Computed values

GGA-PBEsol predicts that a sheet of Hf3Zr2S10 (+0.5% uniaxial strain along a shortest lattice vector) (remark: doubtful) has a m_e* of 0.47 m_0.
r²SCAN gives MgSnGe2O7 (space group C2) an average distance from the Mg site to its 4 nearest neighbors of 2.065 Å.
SevenNet-0 (machine-learned potential) predicts that orthorhombic GeO4Sn (space group Cmmm) (shear strain of +0.75% between the [010] and [001] directions) has an energy relative to the unstrained structure of 0.132 meV atom⁻¹ and a shear stress σ_s of 0.503 GPa.
GGA-PBEsol gives CdMg4O5 (space group I-4m2) (-2.4% biaxial strain in the (001) plane) (remark: without LO-TO splitting) an ω_max(Γ) of 664 cm⁻¹.
rev-vdW-DF2 predicts that tetragonal Se3W (space group P4/ncc) (remark: doubtful) has an E − E(P-421m) of -92.67 meV atom⁻¹.
GGA-PBE gives hexagonal MoN2Ti (space group P-6m2) a lattice parameter a of 2.882 Å, a c of 11.05 Å, a mass per unit volume of 7.178 g/cm³, a mean NN distance of 2.153 Å, a min. N–1NN distance of 2.128 Å and a longest N–neighbour distance in the first coordination sphere of 2.196 Å.
r²SCAN gives orthorhombic F3MgNa (space group Cmcm) (initial space group Cmc21) a bulk modulus K of 72 GPa. When F3MgNa (Cmcm) is measured, the bulk modulus is 54 GPa (powder, high-pressure XRD equation of state extrapolated to zero pressure).
r²SCAN predicts that cubic perovskite BaMoO3 has a Hill-averaged Poisson ratio of 0.278, a polycrystalline longitudinal elastic wave velocity v_l of 6.818 km s⁻¹, a transverse acoustic velocity v_T in polycrystalline form of 3.780 km s⁻¹ and a Debye temperature from elastic constants of 530.4 K.
PET-OMat-S (machine-learned potential) predicts that monoclinic HfNbO6V (space group Cm) has a V/N of 12.9 Å³ per atom.
MACE-MPA-0 (machine-learned potential) predicts that rhombohedral Al2AsP (space group R3m) (+1.5% (0001) biaxial strain) has an energy relative to the unstrained structure of 5.403 meV atom⁻¹ and an avg. in-plane stress (+ = tension) of 2.593 GPa.
r²SCAN gives rhombohedral N7Sc5Y2 (space group R-3m) a calculated direct band gap of 1.161 eV.
PBE+D3(BJ) gives trigonal Al2GaN3 (space group P3m1) (+3% (0001) biaxial strain) a V/N of 11.5 Å³ per atom.
GGA-PBEsol gives monoclinic CoIrMn2 (space group C2/m) (+1% (001) biaxial strain) (remark: not the ground state) a DOS near E_F (about ±0.2 eV) of 1.494 states/eV per atom, an average v_F of 2.760 10⁵ m/s, a spin polarisation in the vicinity of the Fermi level of -5.71 %, a maximum atom-resolved spin moment of 0.482 Bohr magnetons, an energy relative to the unstrained structure of 3.856 meV atom⁻¹ and an avg. in-plane stress (+ = tension) of 5.348 GPa.
PET-OMat-S (machine-learned potential) predicts that rhombohedral Cd5Hg2S7 (space group R3m) has an E_form of -0.50 eV/atom.
PET-OMat-S (machine-learned potential) predicts that Al3NP2 (space group P3m1) (remark: without LO-TO splitting) has an ω_max(Γ) of 657 cm⁻¹.
GGA-PBE predicts that WC-type NNb (cell parameters taken from WN) has a DOS near E_F (about ±0.2 eV) of 0.097 states/eV per atom, a Voigt–Reuss–Hill shear modulus of 248.4 GPa, a modulus of elasticity (Hill average) of 616.1 GPa, a C11 of 704.5 GPa, a C12 of 277.4 GPa and a C13 of 189.4 GPa. When unstrained NNb (hexagonal epsilon, P63/mmc) is measured, the shear modulus is 201 GPa (ceramic, 300 K, ultrasonic measurements). When unstrained NNb (phase not stated) is measured, the Young's modulus is 493 GPa.